{"compound": "NbSi2C3", "space_group": "P3m1, No. 156", "system": "neutral Si vacancy (site 2 of 2), vs. pure elements, 24 atoms/cell", "method": "PBE", "remark": "doubtful: it includes the strain energy of another functional's geometry", "E_form [eV]": 4.81}
{"compound": "Ga3AlPAs3(010) slab", "space_group": "Cm, No. 8", "system": "9.9 Å thick", "method": "r2SCAN", "VBM depth below vacuum [eV]": 5.37}
{"compound": "ordered Ta0.5Nb0.5W", "space_group": "P2/m, No. 10", "system": "Zr incorporated on the Ta sublattice, x_Zr = 25%", "method": "AM05", "DOS within ~0.4 eV of E_F [states/eV per atom]": 0.766}
{"compound": "B1 RbCl", "method": "HSE06", "calculated bandgap [eV]": 6.27, "lab value": "band gap 8.2 eV (NaCl type)"}
{"compound": "delafossite CuInO2", "space_group": "R-3m, No. 166", "system": "Pb incorporated on the Cu sublattice, 1 out of 7", "method": "revPBE+D3", "remark": "doubtful: it includes the strain energy of another functional's geometry", "energy of substitution [eV]": 0.23}
{"compound": "NbSnS3Se", "space_group": "P3m1, No. 156", "system": "neutral S vacancy (site 1 of 3), calculated in a cell of 24 atoms", "method": "r2SCAN+rVV10", "DOS within ~0.4 eV of E_F [states/eV per atom]": 0.324}
{"compound": "YSc2InN4", "space_group": "I-4m2, No. 119", "system": "Si incorporated on the N sublattice (next to 2 In, 3 Sc and 1 Y), 1 out of 16", "method": "LDA", "remark": "doubtful", "net μ_spin per cell [μ_B]": 0.333, "maximum local spin moment [μ_B]": 0.143}
{"compound": "GaAlB4N6", "space_group": "Cm, No. 8", "system": "Zn incorporated on the Al sublattice, 1 out of 6", "method": "HSE06", "calculated largest E_g near the Fermi energy [eV]": 4.678, "calculated energy gap between occupied and unoccupied states [eV]": 0.216, "net μ_spin per cell [μ_B]": 1, "maximum local spin moment [μ_B]": 0.169}
{"compound": "WMoN(110) slab", "space_group": "I41md, No. 109", "system": "4.5 Å thick", "method": "PBE", "E_surf [J/m^2]": 2.76}
{"compound": "ordered Hf0.5Zr0.5O2", "space_group": "P-4m2, No. 115", "system": "neutral Hf antisite on the Zr site, vs. pure elements, 48 atoms/cell", "method": "MACE-MPA-0 (machine-learned potential)", "E_form [eV]": -0.61}
{"compound": "Cu2GaAlO4", "space_group": "P-3m1", "system": "(10-10) surface, 5.0 Å film", "method": "LDA", "calculated minimum vertical band gap [eV]": 1.711}
{"compound": "Ti2NbVSi8", "space_group": "Pmm2, No. 25", "method": "r2SCAN", "unit-cell edge length a [Å]": 3.499, "lattice constant b [Å]": 3.564, "c-axis lattice parameter [Å]": 13.51}
{"compound": "WC-type NbN(11-20) slab", "system": "10.3 Å thick", "method": "PBEsol", "workfunction [eV]": 4.14, "lab value": "NbN (phase not stated): work function 3.92 eV"}
{"compound": "PdAu", "space_group": "R-3m", "method": "PBE", "unit-cell edge length a [Å]": 2.873, "c-axis lattice parameter [Å]": 13.92}
{"compound": "ordered Sn1.5Si1.5N4", "space_group": "P-6, No. 174", "system": "Ga incorporated on the Si sublattice, 1 out of 6", "method": "PBEsol", "energy of substitution [eV]": 3.08}
{"compound": "β-PbO", "space_group": "Pbcm, No. 57", "system": "ultrathin sheet, 2L", "method": "rVV10", "remark": "doubtful", "reciprocal of the direction-averaged inverse hole effective mass [m_e]": 1.621}
{"compound": "GaAl3PAs3", "space_group": "Pm", "system": "neutral Al vacancy (next to 4 As), 32-atom cell", "method": "r2SCAN", "remark": "doubtful: the moment doesn't fit the electron count, so bands are partly filled on this k-mesh", "net μ_spin per cell [μ_B]": 1.519, "maximum local spin moment [μ_B]": 0.200}
{"compound": "half-Heusler TiCoSb(110) slab", "system": "8.3 Å thick", "method": "r2SCAN", "E_surf [J/m^2]": 1.90}
{"compound": "ScGa3C3", "space_group": "P63/mmc, No. 194", "system": "neutral Ga vacancy (4-fold site), vs. pure elements, 56 atoms/cell", "method": "PBE", "remark": "doubtful", "E_form [eV]": 2.93}
{"compound": "wurtzite InN", "space_group": "P63mc", "method": "r2SCAN", "cell volume per atom [Å³ per atom]": 15.6, "lab value": "volume 15.39 Å³/atom (diffraction)"}
{"compound": "Na4BrF3", "space_group": "Pm-3m, No. 221", "method": "PBE", "electron band mass [m_e]": 0.48}
{"compound": "SnSi3", "space_group": "Fmm2", "system": "(010) surface, 4.8 Å film, hydrogen-capped", "method": "optB88-vdW", "surface energy referenced to the bulk and molecular H2 [J/m^2]": 0.302}
{"compound": "MgPbSeTe(11-20) slab", "space_group": "R3m, No. 160", "system": "6.4 Å thick", "method": "PBE", "E_surf [J/m^2]": 0.43}
{"compound": "AgSO3F", "space_group": "C2/m, No. 12", "system": "ultrathin sheet, 2L", "method": "LDA", "electron affinity (EA) [eV]": 5.09}